Simulation summary

Ba$_{2}$SbNbTe$_{6}$ [P-3m1, no. 164], at 1 GPa; PBEsol; volume 32.3 Å³ per atom
Au-Ag-Sn compound Au$_{2}$AgSn [P-6m2, no. 187]; PBE; volume 20.1 Å³ per atom
FeTaO$_{2}$Te$_{2}$ [P2/m, no. 10]; PBEsol; volume 17.4 Å³ per atom
SnBiSbS$_{4}$ [I-4m2, no. 119]; PET-MAD-S 1.6 (machine-learned potential); volume 25.6 Å³ per atom
ordered Si$_{0.875}$Ge$_{0.125}$ [P-43m, no. 215]; GFN1-xTB (tight binding); volume 22.3 Å³ per atom
Mn3Co2Ni7 [P2/m]; MACE-MPA-0 (machine-learned potential); volume 11.4 Å³ per atom
Ag$_{4}$OS [P-43m, no. 215]; MACE-MPA-0 (machine-learned potential); volume 22.5 Å³ per atom
Co-Au-Sn compound Co$_{3}$Au$_{3}$Sn$_{2}$ [Pmm2, no. 25]; PBEsol; volume 15.7 Å³ per atom
ordered In$_{0.5}$Ga$_{0.5}$S [P-6m2, no. 187]; PET-OMAD-S+D3(BJ) (machine-learned potential); volume 22.3 Å³ per atom
GeSi$_{5}$C$_{5}$Sn [P3m1, no. 156], ε$_{biax}$ = +0.5% in the (0001) plane; GFN1-xTB (tight binding); volume 13.1 Å³ per atom
ordered SrHf$_{0.5}$Zr$_{0.5}$O$_{3}$ [Amm2, no. 38], at 12 GPa; PET-OMat-S (machine-learned potential); volume 13.4 Å³ per atom
epsilon-elemental manganese; SevenNet-l3i5 (machine-learned potential); volume 10.8 Å³ per atom; vs experimental value: Mn (I-43m): volume 12.21 Å³/atom (298 K, diffraction)
Co$_{2}$OS [P-6m2, no. 187], at 2.5 GPa; PET-OMat-S (machine-learned potential); volume 12.3 Å³ per atom
ordered AlP$_{0.5}$As$_{0.5}$ [R3m, no. 160], at 8 GPa; LDA; volume 19.7 Å³ per atom
AgMo3 [R-3m]; PET-OMat-S (machine-learned potential); volume 16.2 Å³ per atom
PtMoSe4 [P2/m], at 1 GPa; optB88-vdW; volume 21.9 Å³ per atom